First-principles data

Calculations on a substitutional oxygen impurity at the sulfur site (OS) in stannite-type Cu$_2$GeS$_4$Zn (sublattice concentration 1/16) with DFT-HSE06 yield a calculated maximum bandgap in the neighbourhood of the Fermi energy of 1.478 eV and a calculated highest occupied to lowest unoccupied eigenvalue gap of 1.478 eV. As measured, undoped Cu2GeS4Zn (stannite, I-42m) has a band gap of 2.25 eV (300 K, direct). Calculations on Ba6Ni5O15 [R32] with LDA+U yield a maximum spin magnetic moment on a single atom of 1.574 Bohr magnetons. Calculations on the (010) surface of B3NPAs [Cm] (8.9 Å film) with optB88-vdW (remark: doubtful: it includes the strain energy of another functional's geometry) yield an E$_{surf}$ of -0.06 J m⁻². Calculations on a substitutional silicon impurity at the germanium site (SiGe) (site 1 of 2) in Ge$_4$Ir$_4$LaSr [P4/mmm] (sublattice concentration 1/16) with DFT-HSE06 yield a DOS near E$_F$ (about ±0.4 eV) of 0.286 states/eV per atom. Calculations on a substitutional scandium impurity at the zirconium site (ScZr) (next to 1 Al, 12 Ni and 3 Zr) in AlNi$_8$Zr$_3$ [Cm] (sublattice concentration 1/9) with DFT-PBEsol yield a DOS near E$_F$ (about ±0.4 eV) of 0.772 states/eV per atom. With DFT-r2SCAN, we obtain for Mo$_3$TaTi [Fmm2] a cell parameter a of 3.184 Å, a lattice parameter b of 4.579 Å, a lattice constant c of 22.15 Å, a crystal density of 10.63 g cm⁻³, an average distance from each atom to its closest neighbor of 2.700 Å and a min. internuclear distance of 2.671 Å. With RS-DDH, we obtain for Ge substituting for Si in Sr3SiO [Imma] (1 in 8) a calculated maximum bandgap in the neighbourhood of the Fermi energy of 0.550 eV and a calculated highest occupied to lowest unoccupied eigenvalue gap of 0.550 eV. Experimentally, Sr3SiO (Pnma) has an optical gap of 0.84 eV (from a Tauc plot for a direct gap, at room temperature, by diffuse reflectance, on a pressed powder). Calculations on BaIrO$_3$ [P6$_3$mc] with DFT-PBEsol yield a DOS near E$_F$ (about ±0.2 eV) of 0.517 states/eV per atom. With r²SCAN+SOC, we obtain for a neutral scandium-on-silver antisite defect (ScAg) in AgIrScZr [F$\bar{4}$3m] (32-atom simulation cell, with respect to the elemental phases) a formation enthalpy of 0.62 eV. Calculations on AlB$_2$Ga$_2$P$_5$ [Cm] with PET-OMAD-S+D3(BJ) (machine-learned potential) (remark: without LO-TO splitting) yield a top zone-centre optical mode of 719 cm^-1. With DFT-PBEsol, we obtain for Sb substituting for C in 3R beta-CuCNS [R3m] (1 in 8) (remark: doubtful: the moment doesn't fit the electron count, so bands are partly filled on this k-mesh) a calculated maximum bandgap in the neighbourhood of the Fermi energy of 1.177 eV and a calculated highest occupied to lowest unoccupied eigenvalue gap of 0.000 eV. Experiment gives undoped CuCNS (beta, hexagonal (rhombohedral), R3m) a band gap of 3.6 eV (powder, UV-visible absorption). Calculations on the PtTa$_8$(001) surface [Fmmm] (13.6-Å-thick slab) with HSE03 yield a DOS near E$_F$ (about ±0.2 eV) of 0.843 states/eV per atom. With DFT-r2SCAN, we obtain for the Sn(110) surface [Pa$\bar{3}$] (6.4-Å-thick slab) (remark: doubtful: the cells may differ in a second way, such as a distortion that only some of them made, so their differences needn't come from the stated change) an E$_{surf}$ of 0.30 J m⁻². Measurements on Sn (phase not stated) find a mean surface energy of 0.68 J/m² (at melting point). Calculations on a substitutional cobalt impurity at the copper site (CoCu) (site 2 of 2) in enargite-type Cu$_3$PSe$_4$ (sublattice concentration 1/12) with BLYP yield a calculated highest occupied to lowest unoccupied eigenvalue gap of 0.000 eV. With DFT-PBEsol, we obtain for neutral interstitial nitrogen ($\mathrm{N_{i}}$) in InPt$_3$ [C2/m] (Pt-rich environment, 32 atoms per supercell) (remark: doubtful: it relaxed to a cell whose proportions differ from the given one's by over 8%) a formation enthalpy of 2.77 eV. With DFT-r2SCAN, we obtain for H2MnSeO5 [C2/c] (remark: not the ground state) a calculated maximum bandgap in the neighbourhood of the Fermi energy of 1.743 eV and a calculated highest occupied to lowest unoccupied eigenvalue gap of 1.743 eV.